Formula & Symmetry & System & experimental value & Method & Remark & Maximum zone-center phonon frequency (no LO-TO splitting) [cm^-1] \\
\hline
BN & P$\bar{6}$m2, no. 187 & +4.5% biaxial strain in the (0001) plane & unstrained BN (hexagonal, AA' stacking, P63/mmc): highest zone-centre phonon 1367 cm⁻¹ (infrared spectroscopy) & rev-vdW-DF2 & without LO-TO splitting & 1113 \\
beta-Si3N4 & P63/m & -3% uniaxial strain along [1-100] & unstrained Si3N4 (beta, P63/m): highest zone-centre phonon 1045 cm⁻¹ (ceramic, 300 K, micro-Raman) & PBE & without LO-TO splitting & 1042 \\
AsScSe$_2$Te & - & two-dimensional (2D) nanosheet, on the lattice of ScSbSe2Te & - & SevenNet-0 (machine-learned potential) & without LO-TO splitting & 225 \\
GaS & - & sheet, on the lattice of GaSe & - & LDA & without LO-TO splitting & 339 \\
Li2IrIn & F-43m & - & - & PET-OMAD-S (machine-learned potential) & without LO-TO splitting & 385 \\
NbS$_4$Sn & P$\bar{3}$m1, no. 164 & - & - & r²SCAN+rVV10 & without LO-TO splitting & 383 \\
SnGeSi2Se8 & P3 & - & - & MACE-MPA-0 (machine-learned potential) & without LO-TO splitting & 341 \\
L12 Au$_3$Ni & - & at 6 GPa & - & PET-OMat-S (machine-learned potential) & without LO-TO splitting & 178 \\
BN$_3$Sc$_2$ & P$\bar{3}$m1, no. 164 & - & - & PBEsol & without LO-TO splitting & 744 \\
BrI$_2$Na$_3$ & P$\bar{3}$m1, no. 164 & +3% biaxial strain in the (0001) plane & - & PBE & without LO-TO splitting & 160 \\
LaZn & Pm$\bar{3}$m, no. 221 & - & - & CHGNet 0.3.0 (machine-learned potential) & without LO-TO splitting & 100 \\
F$_3$In & Pm$\bar{3}$m, no. 221 & -3% biaxial strain in the (110) plane, other dimensions held & - & PBE & without LO-TO splitting & 633 \\
Al$_2$GaP$_3$ & P3m1, no. 156 & on the lattice of GaAl2As3 & - & PBEsol & without LO-TO splitting & 387 \\
Cs2AgBiCl6 double perovskite & Fm-3m & - & highest zone-centre phonon 280 cm⁻¹ (single crystal, Raman spectroscopy at 532 nm) & PBE & without LO-TO splitting & 255 \\
OPb & - & two-dimensional (2D) nanosheet, +0.5% uniaxial strain along a shortest lattice vector & - & PBEsol & without LO-TO splitting & 514 \\
PtSe$_2$ & - & two-dimensional (2D) nanosheet, +1% uniaxial strain in its plane, at right angles to a shortest lattice vector & - & r²SCAN & without LO-TO splitting & 232 \\
B$_2$O$_6$PbSn & R$\bar{3}$, no. 148 & - & - & MACE-MPA-0 (machine-learned potential) & without LO-TO splitting & 1157 \\
CaMgBiF & P4/nmm & - & - & PET-MAD-S 1.6 (machine-learned potential) & without LO-TO splitting & 307 \\
half-Heusler BiDyPt & - & - & - & PBE & without LO-TO splitting & 121 \\
ordered PbSe$_{0.5}$Te$_{0.5}$ & P4mm, no. 99 & -1% uniaxial strain along [001] & - & PBEsol & without LO-TO splitting & 97 \\
ordered Rb$_{0.5}$Li$_{0.5}$Te & P6$_3$/mmc, no. 194 & - & - & MACE-MPA-0 (machine-learned potential) & without LO-TO splitting & 199 \\
N$_2$RuZr & R$\bar{3}$m, no. 166 & -1.5% uniaxial strain along [11-20] & - & PBEsol & without LO-TO splitting & 617 \\
WNbSSe3 & P3m1 & - & - & GFN1-xTB (tight binding) & doubtful: it relaxed to a cell whose proportions differ from the given one's by over 8%; without LO-TO splitting & 329 \\
CuF$_4$Mn & Cmmm, no. 65 & - & - & CHGNet 0.3.0 (machine-learned potential) & without LO-TO splitting & 352 \\